DFT results

monoclinic AuNb4 [C2/m], (001) surface plane, 16.2 Å film
functional: r2SCAN+rVV10
density of states within about 0.2 eV of the Fermi level: 0.914 states/eV per atom

tetragonal V2Sc [I4/mmm], (110) surface plane, 11.2 Å film
functional: MS-PBEl
work function: 3.83 eV

trigonal Co2BaF6 [P-31m]
functional: r2SCAN+rVV10
largest spin moment on one atom: 2.705 μB

cubic Y4O [Pm-3m], point defect Cl_{O}, 1 in 8
functional: DFT-r2SCAN
remark: doubtful
substitution energy: 2.44 eV

A15 W, (110) surface plane, 11.6 Å film
functional: DFT-HSE06
remark: doubtful: it includes the strain energy of another functional's geometry
surface energy: 4.08 J/m²
observed: W (Im-3m): mean surface energy = 2.9 J/m² (crystal-vapour)

Cs2SnCl6 [P-3m1], neutral Cl vacancy, 27-atom cell
functional: DFT-HSE06
mean outward shift of the defect site's first shell of neighbours: 0.048 Å
largest shift of a host atom: 0.259 Å

monoclinic VTiS3 [P21/m], point defect Sb_{S} (4-fold site), 1 in 18
functional: BEEF-vdW
remark: doubtful: it includes the strain energy of another functional's geometry
substitution energy: 2.49 eV

Mg2FeGa3 [P63/mmc]
functional: HSE03
calculated band gap: 0.00 eV

tetragonal Pt4Sc5Mg [P4/mmm], (101) surface plane, 9.8 Å film
functional: DFT-PBEsol
surface energy: 1.73 J/m²

hexagonal PtRh5 [P-62m], neutral point defect Vac_{Rh} (next to 2 Pt and 10 Rh), 36-atom cell
functional: DFT-r2SCAN
density of states within about 0.4 eV of the Fermi level: 1.675 states/eV per atom

orthorhombic In5P2AsSb2 [Imm2]
functional: HISS
calculated band gap: 0.45 eV

orthorhombic Pt2Nb [Fmmm]
functional: DFT-r2SCAN
volume: 16.2 Å³ per atom
observed: Pt2Nb (Immm): volume = 15.60 Å³/atom (diffraction)

cubic InAuSb [F-43m], neutral point defect In_{Au}, 48-atom cell, from the pure elements
functional: DFT-r2SCAN
formation energy: 0.65 eV

tetragonal Nb3Ta2Zr [P4/mmm]
functional: PET-OMAD-S (machine-learned potential)
lowest optical phonon at the zone centre (negative if imaginary): 49.85 cm⁻¹

wurtzite-derived MgGeN2, point defect Co_{Ge}, 12.5% Co
functional: DFT-r2SCAN
remark: doubtful
calculated widest gap near the Fermi level: 1.018 eV
observed: MgGeN2 (Pna21): band gap = 4.28 eV (film, optical transmittance)

cubic TcCa2LiH6 [Fm-3m], point defect Mo_{Tc}, 1 in 4
functional: DFT-r2SCAN
remark: doubtful
largest spin moment on one atom: 0.428 μB

Ca4Mg [I4/m]
functional: DFT-r2SCAN
density of states within about 0.4 eV of the Fermi level: 1.041 states/eV per atom

Ca3Pt7Al2 [C2/m], neutral Ca vacancy (20-fold site), 36-atom cell
functional: DFT-r2SCAN
mean outward shift of the defect site's first shell of neighbours: -0.039 Å
largest shift of a host atom: 0.349 Å

monoclinic NbAuS3 [P21/m], freestanding sheet, 2 layers
functional: r2SCAN+D3(BJ)
cleavage energy: 0.48 J/m²

C15 ScIr2 [Fd-3m], neutral Ir-on-Sc antisite, 24-atom cell
functional: DFT-r2SCAN
mean outward shift of the defect site's first shell of neighbours: -0.063 Å
largest shift of a host atom: 0.207 Å

orthorhombic Sc5As4Se [Immm], (010) surface plane, 10.8 Å film
functional: rev-vdW-DF2
density of states within about 0.2 eV of the Fermi level: 0.250 states/eV per atom

hexagonal Co3CeB2 [P6/mmm], point defect Ni_{Co}, 1 in 18
functional: DFT-r2SCAN
lattice constant a: 5.022 Å
lattice constant c: 2.986 Å
mean distance from the doped site to its 4 nearest neighbours: 2.091 Å
change in volume per atom: 0.214 %

tetragonal MgCs2Br2Cl2 [I4/mmm]
functional: DFT (LDA)
elastic constant C33: 46.64 GPa
elastic constant C44: 3.14 GPa
highest zone-centre vibration of the computed cell: 245.7 cm⁻¹
Poisson's ratio (Hill average): 0.341
longitudinal speed of sound in a polycrystal: 3.055 km/s
transverse speed of sound in a polycrystal: 1.500 km/s

tetragonal Al3NiRu2 [P4/mmm], (110) surface plane, 4.2 Å film
functional: DFT-HSE06
calculated band gap: 0.00 eV